## 3R-molybdenum disulfide (space group R3m), shear strain of +1.2% between the [1-100] and [0001] directions
RS-DDH results
computed smallest direct gap: 2.218 eV

## SiO2 (silica) (space group Pna21)
HSEsol results
computed smallest direct gap: 7.568 eV
measured: SiO2 (P42/mnm): optical gap 8.75 eV (single crystal, 290 K, optical absorption threshold)

## Ba2ZrPbO6 (space group Fm-3m), -0.5% uniaxial strain parallel to [111]
WC results
computed smallest direct gap: 2.466 eV

## TaNb2Te6H3 (space group Cm)
rVV10 results
computed smallest direct gap: 1.076 eV

## BaPdO3 (space group P63/mmc)
TASK results
computed smallest direct gap: 2.158 eV

## MgZnSe2 (space group I-42d)
HSE06 results
computed smallest direct gap: 3.030 eV

## GaAl3PSb3 (space group Pm)
DD-RSH-CAM results
computed smallest direct gap: 1.090 eV

## LaCuS2 (space group Pmma)
HSE06 results
computed smallest direct gap: 1.374 eV

## Sr3Sc2O5S (space group P4/mmm)
LDA results
computed smallest direct gap: 3.282 eV

## rhombohedral lanthanum aluminate, under biaxial strain of -3% in the (0001) plane
r2SCAN+D3(BJ)-ATM results
computed smallest direct gap: 4.019 eV
measured: unstrained LaAlO3 (perovskite, R-3c): band gap 5.6 eV

## KHI2 (space group I4/mcm)
r2SCAN+D3(BJ)-ATM results
computed smallest direct gap: 4.322 eV

## InAl5As3Bi3 (space group P3m1), cell parameters taken from InAl5As3Sb3
HSE06 results
computed smallest direct gap: 0.374 eV

## Li2GeSe2Te (space group Imm2)
HSE06 results
computed smallest direct gap: 2.040 eV
hole mass (harmonic mean over directions): 0.486 m_e

## In2Ga2AlAs5 (space group Imm2)
HSE06 results
computed smallest direct gap: 1.078 eV
hole mass (harmonic mean over directions): 0.142 m_e

## 2H-SiC (space group P63mc), +1.5% shear strain between [1-100] and [11-20]
DD-r2SCANH results
computed smallest direct gap: 5.398 eV
measured: unstrained SiC (3C, F-43m): smallest direct gap 6.0 eV (298 K)

## ZrSi4C5 (space group P3m1)
PBEsol+SOC results
computed smallest direct gap: 1.006 eV